Formula & Symmetry & System & experiment & Functional & Calculated band gap [eV] \\
\hline
MgZn2O3 & P3m1 & +3% biaxial strain in the (0001) plane, other dimensions held & MgZn2O3 (alloy, P63mc): band gap 3.99 eV (film, optical transmission) & HSE06@PBE & 2.82 \\
rhombohedral AlYO$_3$ & R32 & +2.4% [1$\bar{1}$00] uniaxial strain & - & WC & 3.97 \\
Cu6SbAsSe8 & Amm2 & - & - & r2SCAN+D4 & 0.00 \\
monoclinic MoW$_3$S$_2$Te$_6$ & Pm & (001) in-plane biaxial strain of +2%, no out-of-plane cell relaxation & - & PBE+D3(BJ) & 0.00 \\
Pb2ZrTiO6 & P4/mmm & at 5 GPa & - & LDA & 2.21 \\
Ga$_6$Se$_5$S & - & sheet & - & PBE0@PBE & 3.81 \\
SnPbCl$_4$ & - & sheet & - & SCAN & 2.76 \\
RuGe & F-43m & - & RuGe (B20 cubic, P213): band gap 0.15 eV (ceramic, electrical resistivity) & HSE06 & 0.72 \\
orthorhombic Pd$_4$PtCo$_4$Fe$_3$ & Pmm2 & - & - & WC & 0.00 \\
tetragonal Zr$_2$N$_2$O & I4/mmm & - & - & LDA & 1.53 \\
diopside (MgCaSi$_2$O$_6$) & - & (001) biaxial strain, ε = -1% & - & r²SCAN & 6.23 \\
Mo4SSe7 & Cm & - & - & PBE0@PBE & 1.82 \\